Simulation summary

PBEsol run on CuCo4Ti in F-43m finished: lowest optical phonon at the zone centre (negative if imaginary) = 122.1 cm⁻¹
PBEsol run on Zr3SiAs in Cmcm finished: volume = 20.3 Å³ per atom
PBEsol run on rocksalt PbTe in Fm-3m finished: volume = 33.4 Å³ per atom [expt.: volume 33.90 Å³/atom (diffraction)]
PBEsol run on Ni2Cu2YLa in P-3m1 finished: volume = 18.1 Å³ per atom
PBEsol run on AlPtLaGe in Cmcm, +2% uniaxial strain along [010], other dimensions held finished: density of states within about 0.2 eV of the Fermi level = 0.634 states/eV per atom, energy relative to the unstrained cell = 3.974 meV/atom, uniaxial stress, positive in tension = 3.088 GPa
SevenNet-0+D3(BJ) (machine-learned potential) run on Ag2CaSrO4 in C2/m finished: transverse speed of sound in a polycrystal = 2.390 km/s, elastic Debye temperature = 327.9 K
PET-OMat-S (machine-learned potential) run on VCr7 in P4/mmm finished: elastic constant C44 = 83.20 GPa, Poisson's ratio (Hill average) = 0.288, longitudinal speed of sound in a polycrystal = 6.984 km/s, transverse speed of sound in a polycrystal = 3.809 km/s, elastic Debye temperature = 556.7 K
MEAM (force field) run on Fe3CoNi8 in Cmmm finished: volume = 11.2 Å³ per atom
HSE06 run on Hg2Zn2SSe3 in R3m finished: computed band gap = 0.68 eV
HSE06 run on BaCa2NP in P4/mmm finished: formation energy = -0.87 eV per atom
LDA run on Mg4CdS4Te in I4/m (remark: doubtful: it includes the strain energy of another functional's geometry) finished: formation energy = -1.25 eV per atom
r²SCAN+D3(BJ) run on CuCN in P6mm (remark: doubtful: two programs disagree under rev-vdW-DF2) finished: computed smallest direct gap = 1.571 eV